Computed values

Formula; Space group; experiment; Method; V/N [Å³/atom]
C54-TiSi2; -; volume = 14.14 Å³/atom (diffraction); PBEsol; 13.8
YGa2ScN4; P3m1, no. 156; -; PBEsol; 13.6
cubic CsPbI3; -; CsPbI3 (Pnma): volume = 44.51 Å³/atom (295 K, diffraction); SevenNet-0 (machine-learned potential); 52.4
PdPb2; I4/mcm, no. 140; volume = 22.95 Å³/atom (diffraction); r2SCAN; 23.7